SevenNet-0 (machine-learned potential) run on InAl2GaS6 in Cm (remark: doubtful: it relaxed to a cell whose proportions differ from the given one's by over 8%) finished: volume per atom = 23.6 Å³/atom
LDA run on Fe3CuZn4 in Im-3m (remark: not the ground state) finished: total magnetic moment per atom = 0.00 μB/atom
PBEsol run on LiPbP in P4_2/mmc finished: formation energy from the elements = -0.13 eV/atom
PBE run on Ti4C3N in Pm-3m finished: Hill-averaged Poisson ratio = 0.199, polycrystalline longitudinal sound velocity = 10.17 km s⁻¹, polycrystalline shear wave velocity = 6.234 km s⁻¹, ΘD (elastic) = 950.6 K
LDA run on hexagonal diamond Si in P63/mmc, +2.4% biaxial strain in the (0001) plane finished: volume per atom = 20.5 Å³/atom; vs experimental value: unstrained Si (Fd-3m): volume = 20.02 Å³/atom (diffraction)
LDA run on In3AlO6 in R3, -1.6% biaxial strain in the (0001) plane finished: lattice strain perpendicular to the (0001) planes = 1.593 %
PBE run on Fe5NiO8 in F-43m finished: total magnetic moment per atom = 0.74 μB/atom
PBE run on Sn2ZrTiO4S2 in I4mm finished: calculated Eg^dir = 1.169 eV
PET-OMat-S (machine-learned potential) run on BiSBr, 2D sheet, biaxial in-plane strain ε = -0.75% (remark: without LO-TO splitting) finished: ω_max(Γ) = 242 cm-1
PBE run on La2YAlO6 in P3m1 (remark: without LO-TO splitting) finished: ω_max(Γ) = 666 cm-1
MS2 run on TiMoS5 in Pm (remark: doubtful: it includes the strain energy of another functional's geometry) finished: formation energy from the elements = -0.47 eV/atom
GFN1-xTB (tight binding) run on Co3NiSi8 in C2/m, +0.8% biaxial strain in the (100) plane finished: ΔE vs. the undeformed cell = 1.299 meV atom⁻¹, mean in-plane stress (negative in compression) = 1.708 GPa
AM05 run on hcp Cd in P6_3/mmc, (0001) biaxial strain, ε = -1% finished: mean Fermi velocity ⟨vF⟩ = 14.17 10⁵ m/s
PBE+D3(BJ) run on Nb2W2S7Se in P3m1, +3% uniaxial strain along [1-100], other dimensions held (remark: doubtful) finished: density of states N(E) averaged over approximately EF ± 0.4 eV = 0.362 states/eV per atom
PBE run on GaAlN2 in P4/mmm finished: volume per atom = 9.2 Å³/atom
PBE run on ZnHfO3 in R3c, (11-20) biaxial strain, ε = +1% finished: a-axis lattice constant = 5.359 Å, lattice parameter c = 14.61 Å, ρ = 8.079 g/cm3, nearest-neighbor distance averaged over all atoms = 2.015 Å, shortest Hf–neighbor distance in the first coordination shell = 2.065 Å, distance from Hf to its farthest first-shell neighbor = 2.146 Å